DFT-r2SCAN gives RhSb (Pnma) a mean atomic volume of 18.6 Å^3/atom. Experimentally, it has a volume of 18.23 Å³/atom (diffraction).